Simulation summary

crystal; space group; case; functional; remark; result; experiment
MgFe2SiP; No. 107; at the lattice parameters of CdFe2SiP; PBEsol+DMFT; -; "largest lasting magnetic moment of any d shell in the paramagnetic regime 0.266 Bohr magnetons; maximum equal-time d-shell moment 1.663 Bohr magnetons; quasiparticle mass enhancement 1.373"; -
KLuO2; No. 194; -; optPBE-vdW; -; lowest q = 0 optical phonon frequency ν_opt (minus sign if imaginary) 40.19 cm^-1; -
ScIn2YN4; No. 12; -; PBEsol; -; static dielectric constant ε0 48.5; -
Mg3Sn3S4Se2; No. 156; -; HSE06; -; computed bandgap energy 0.00 eV; -
SnSe2O6; P21/c; +1.2% biaxial strain in the (100) plane; HSE06; -; computed bandgap energy 4.90 eV; -
BeCdO2; No. 115; -; N12; without LO-TO splitting; maximum zone-center phonon frequency (no LO-TO splitting) 747 cm^-1; -
TlGaSSe; P63mc; +3.6% biaxial strain in the (0001) plane, other dimensions held; r2SCAN+D3(BJ); without LO-TO splitting; maximum zone-center phonon frequency (no LO-TO splitting) 263 cm^-1; -
Mg3CdO4; No. 47; -0.75% uniaxial strain parallel to [100]; HSE06; -; "computed minimum vertical band gap 4.413 eV; ΔE vs. the undeformed cell 0.482 meV/atom; tension-positive uniaxial stress -1.997 GPa"; -
ZnY3N; No. 47; at the lattice parameters of MgY3N; HSE12s; -; lowest q = 0 optical phonon frequency ν_opt (minus sign if imaginary) 63.10 cm^-1; -
Ga2Te5; I4/m; -; r2SCAN; without LO-TO splitting; maximum zone-center phonon frequency (no LO-TO splitting) 236 cm^-1; -
Hf3ZrRh2; No. 99; -; optB88-vdW; -; cell volume per atom 18.8 Å³/atom; -
ScSbCo2O6; No. 146; -; HSE06; not the ground state; cell volume per atom 11.1 Å³/atom; -
LiCu3; No. 221; sheared by +3.6% between the [110] and [001] axes; vdW-DF2; -; lowest q = 0 optical phonon frequency ν_opt (minus sign if imaginary) 127.9 cm^-1; -
A-La2O3; -; +1% uniaxial strain parallel to [1-100]; vdW-DF-cx; -; cell volume per atom 16.1 Å³/atom; unstrained La2O3 (Ia-3): volume 18.62 Å³/atom (diffraction)
ScGa2AlN4; No. 65; -; evGW0@r2SCAN; -; computed minimum vertical band gap 1.637 eV; -
chalcopyrite CuAlTe2; -; under biaxial strain of -2.4% in the (001) plane, other dimensions fixed; PBEsol+D3; -; lowest q = 0 optical phonon frequency ν_opt (minus sign if imaginary) 31.35 cm^-1; -
Cd2OTe; No. 122; biaxial ε∥ = +3%, (001) plane; r2SCAN; -; "unit-cell edge length a 5.970 Å; cell length c 10.76 Å; ρ_calc 6.379 g/cc; mean distance to the closest neighbouring atom 2.382 Å; d_min(O–first shell) 2.222 Å; first-shell O bond distance (max.) 2.222 Å"; -
RuIn3; No. 136; biaxial ε∥ = -1%, (110) plane; HSE06; -; cell volume per atom 22.0 Å³/atom; -
PtLi2In; P4/mmm; -; r2SCAN; -; "ρab (phonon-limited, 300 K) 11.66 uOhm cm; phonon contribution to the c-axis resistivity at 300 K 19.93 uOhm cm; λe-ph 0.566; electron mean free path at 300 K 8.053 nm"; -
CuHg2InTe4; No. 121; -; r2SCAN; -; "C44 24.08 GPa; Poisson's ratio (Hill) 0.328; isotropic aggregate VP 3.121 km s⁻¹; shear sound speed (polycrystalline) 1.579 km s⁻¹; Debye temperature (elastic) 164.6 K"; -
CsBe4P3; No. 123; -; PBEsol; doubtful; "mean electronic dielectric constant ε∞ 8.694; mean phonon thermal conductivity κph at a temperature of 300 K 8.879 W/(m·K); lattice contribution to the thermal conductivity normal to the c axis at 300 K 11.77 W/(m·K); κph ∥ c at 300 K 3.102 W/(m·K); average κL at 300 K (isotopically pure) 8.879 W/(m·K); directionally averaged long-wavelength refractive index 2.949"; -
A15 Nb3Pt; -; -; HSE06; -; electronic density of states near the Fermi level (within about 0.4 eV) 0.802 states/eV per atom; -
Nb4GaC2P; No. 187; -; PBEsol; -; "C44 170.6 GPa; Poisson's ratio (Hill) 0.251; isotropic aggregate VP 7.053 km s⁻¹; shear sound speed (polycrystalline) 4.067 km s⁻¹; Debye temperature (elastic) 560.8 K"; -
Ag3BiS2Te2; No. 5; -; r2SCAN; without LO-TO splitting; maximum zone-center phonon frequency (no LO-TO splitting) 240 cm^-1; -
FeB-type HfSi; No. 62; -; PET-OMAD-S (machine-learned potential); -; "arithmetic mean of the Voigt and Reuss shear moduli 84.93 GPa; VRH Young's modulus 212.9 GPa; Poisson's ratio (Hill) 0.253; isotropic aggregate VP 5.007 km s⁻¹; shear sound speed (polycrystalline) 2.878 km s⁻¹; Debye temperature (elastic) 372.1 K"; -
AgSeO3; No. 11; at the lattice parameters of AgTeO3; HSEsol; -; computed minimum vertical band gap 2.339 eV; -
C2HgN2S2; P21/c; on the lattice of C2HgN2Se2; BEEF-vdW; -; computed bandgap energy 2.44 eV; -
BaMg4Ga2Pb; P4/mmm; -; HSE06; -; "C33 72.91 GPa; C44 34.32 GPa; Poisson's ratio (Hill) 0.212; isotropic aggregate VP 4.093 km s⁻¹; shear sound speed (polycrystalline) 2.475 km s⁻¹; Debye temperature (elastic) 273.8 K"; -
ZrZnAl2; No. 65; -; PET-MAD-S 1.6 (machine-learned potential); -; Γ-point frequency of the computational cell's topmost phonon branch 345.7 cm^-1; -
LiZrRhSi; No. 216; -; BEEF-vdW; -; formation enthalpy -0.76 eV/atom; -
Ba4AsP11; P1; -; PET-MAD-S 1.6 (machine-learned potential); -; formation enthalpy -0.81 eV/atom; -
MoW2Ru3Ni6; C2/m; -; PBEsol; -; cell volume per atom 12.3 Å³/atom; -